zincblende GaN in F-43m, no. 216 was studied in HSE06, where its calculated electronic band gap equals 2.8 eV. Experiment gives GaN (F-43m) a band gap of 3.28 eV (zincblende). Within SCAN, B2NP in Pmm2 is found to have a calculated minimum direct band gap of 1.363 eV. ordered Ba0.5Sr0.5ZrO3 in Fm-3m, no. 225 was studied in PW91, where its calculated minimum direct band gap equals 3.373 eV. Within PBEsol, Cu2IrGa intermetallic in Fm-3m, no. 225 is found to have a cell volume per atom of 13 Å³/atom. Within PBE, ordered Hf0.75Zr0.25O2 in I-42m, no. 121 ((100) plane strained biaxially by +1.2%) is found to have an effective mass of electrons of 1.12 m_0. Within PBE, ordered Rb0.5K0.5MgF3 in Fm-3m, no. 225 (remark: without LO-TO splitting) is found to have a maximum zone-center phonon frequency (no LO-TO splitting) of 453 cm^-1. Within PBEsol, PbHfO3 (lead hafnium oxide) in P4mm, no. 99 is found to have a cell volume per atom of 14 Å³/atom. When PbHfO3 (Pbam) is measured, the volume is 14.12 Å³/atom (diffraction). Within PBEsol, MnTe in P63/mmc (-1% biaxial strain in the (0001) plane) is found to have a calculated electronic band gap of 0.0 eV. In experiments on MnTe (P63/mmc), the band gap is 1.3 eV (roughly, an indirect gap, at liquid-helium temperature, on a bulk sample).